Calculated properties

DFT-HSE06 gives MgScNO in P4/mmm (at 2.5 GPa) a theoretical band gap of 1.96 eV.

DFT (LDA) predicts that ordered Cs0.5Rb0.5CaAs0.5Sb0.5 in P4mm has a theoretical band gap of 1.28 eV.

DFT-PBEsol gives Ca2Au3Si in Pmm2 a theoretical band gap of 0.00 eV.

M06-2X gives PbSiO4 in C222_1 a theoretical band gap of 6.00 eV.

Experimentally, unstrained TiB2 (P6/mmm) has a band gap of 0 eV (a metal, no gap). DFT-r2SCAN predicts that AlB2-type titanium diboride in P6/mmm (-1.2% equibiaxial strain in (10-10)) has a theoretical band gap of 0.00 eV.

DFT-HSE06 predicts that Sr3STe2 in P-3m1 (constrained to the Ba3STe2 lattice) has a theoretical band gap of 2.76 eV.

LC-ωPBE gives RbIrS2 in R-3m a theoretical band gap of 7.66 eV.

r²SCAN+D4 gives Mg5O2Te3 in I-4m2 a theoretical band gap of 1.84 eV.

DFT-HSE06 gives YIrSi3 in I4mm a theoretical band gap of 0.00 eV.

DFT (LDA) predicts that ordered ScAs0.25Sb0.75 in Cmmm has a theoretical band gap of 0.00 eV.

DFT-HSE06 gives 9R-barium ruthenium trioxide in R-3m (uniaxial [11-20] strain of -2.4%) a theoretical band gap of 0.00 eV.

When GeSe (Pnma) at ambient pressure is measured, the band gap is 1.0 eV (single crystal, optical absorption). HSEsol predicts that GeSe in I4/mmm (at 2 GPa) has a theoretical band gap of 0.00 eV.

DFT-HSE06 predicts that NbMn4In in F-43m has a theoretical band gap of 0.00 eV.

DFT-HSE06 gives ScBi3As4O16 in P2 a theoretical band gap of 4.42 eV.

DFT (LDA) predicts that Sr2PCl in R-3m has a theoretical band gap of 1.11 eV.

evGW0@PBEsol predicts that disilicon dinitride oxide in Cmc2_1 has a theoretical band gap of 7.25 eV.